First-principles data

At the DFT-r2SCAN level, rhombohedral Cl6GeK2Sr (R3) shows a density of 2.444 g/cc, a mean nearest-neighbour distance of 2.785 angstrom, a lattice parameter a of 7.535 angstrom and a ⟨dNN⟩ (K site, 6-fold coordination) of 3.194 angstrom.

According to DFT-r2SCAN, tetragonal HfSnTi (I4mm) has a density of 9.553 g/cc, a mean nearest-neighbour distance of 2.940 angstrom, a lattice parameter a of 3.564 angstrom, a cell length c of 9.443 angstrom and a ⟨dNN⟩ (Ti site, 10-fold coordination) of 2.997 angstrom.

According to DFT-PBEsol, monoclinic magnesium metavanadate (C2/m) has a density of 3.116 g/cc, a mean nearest-neighbour distance of 1.737 angstrom, a lattice parameter a of 9.873 angstrom, a cell length b of 3.460 angstrom, a cell length c of 7.001 angstrom and an angle β between the conventional lattice vectors a and c of 98.07 °. Experiment gives it a = 9.28, b = 3.501, c = 6.731 Å (powder, X-ray diffraction, on the paper's own axes).

At the DFT-r2SCAN level, tetragonal Ga2S6Sr3 (I4/mmm) shows a density of 3.753 g/cc, a mean nearest-neighbour distance of 2.516 angstrom, a lattice parameter a of 4.673 angstrom, a cell length c of 24.10 angstrom and an average distance from the S site to its first coordination shell of 2.390 angstrom.

At the DFT-r2SCAN level, trigonal AlAsGa2N2 (P3m1) shows a density of 5.184 g/cc, a mean nearest-neighbour distance of 2.031 angstrom, a lattice parameter a of 3.394 angstrom, a cell length c of 8.650 angstrom and a ⟨dNN⟩ (As site, 4-fold coordination) of 2.338 angstrom.

At the DFT-r2SCAN level, tetragonal Ni2ScSi2 (I4/mmm) shows a density of 5.293 g/cc, a mean nearest-neighbour distance of 2.390 angstrom, a lattice parameter a of 3.795 angstrom, a cell length c of 9.523 angstrom and a ⟨dNN⟩ (Ni site, 4-fold coordination) of 2.256 angstrom. As measured, it has a = 3.806, c = 9.579 Å (tetragonal).

According to DFT-PBEsol, cubic AuF6La (Fm-3m) (remark: doubtful) has a density of 4.389 g/cc.

According to DFT-r2SCAN, cubic Cd4O3Te (P-43m) has a density of 6.539 g/cc, a mean nearest-neighbour distance of 2.308 angstrom, a lattice parameter a of 5.415 angstrom, a mean Te–neighbor distance (4 nearest neighbors) of 2.689 angstrom and a mean O–neighbor distance (4 nearest neighbors) of 2.253 angstrom.

According to DFT-HSE06, monoclinic AlGaN4Sc2 (Cm) has a density of 4.977 g/cc, a mean nearest-neighbour distance of 2.105 angstrom, a lattice parameter a of 10.12 angstrom, a cell length b of 3.055 angstrom, a cell length c of 5.304 angstrom and an angle β between the conventional lattice vectors a and c of 99.34 °.

According to DFT-r2SCAN, LaYMo2B2N2 (P4mm) has a density of 6.995 g/cc, a mean nearest-neighbour distance of 1.948 angstrom, a lattice parameter a of 3.645 angstrom, a cell length c of 8.388 angstrom and a ⟨dNN⟩ (Mo site, 4-fold coordination) of 2.436 angstrom.

According to DFT-r2SCAN, tetragonal Al3AuPd2 (P4/mmm) has a density of 9.188 g/cc, a mean nearest-neighbour distance of 2.655 angstrom, a lattice parameter a of 3.095 angstrom, a cell length c of 9.259 angstrom and a ⟨dNN⟩ (Au site, 8-fold coordination) of 2.744 angstrom.

According to DFT-r2SCAN, cubic beryllium peroxide (Pa-3) has a density of 3.469 g/cc, a mean nearest-neighbour distance of 1.585 angstrom, a lattice parameter a of 4.282 angstrom and a ⟨dNN⟩ (Be site, 6-fold coordination) of 1.819 angstrom.